ZnGa₂SiAs₄ in #121 by r2SCAN => mean atomic volume 22.1 Å3/atom
HfZr3 in P63/mmc by r2SCAN => mean atomic volume 23.2 Å3/atom
orthorhombic TiNiSi in Pnma by r2SCAN => mean atomic volume 13.0 Å3/atom; vs observed: volume = 13.19 Å³/atom (diffraction)
Sc₂OTe₂ in #12 by r2SCAN => mean atomic volume 24.3 Å3/atom
Zr2ZnC in P63/mmc by r2SCAN => mean atomic volume 17.1 Å3/atom
Ti₂ZnN in #63 by r2SCAN => mean atomic volume 12.6 Å3/atom
BaY₂NiO₅ in #71 by r2SCAN+U => mean atomic volume 13.7 Å3/atom; vs observed: volume = 13.63 Å³/atom (294 K, diffraction)
ScNi₄Au in #216 by r2SCAN => mean atomic volume 12.9 Å3/atom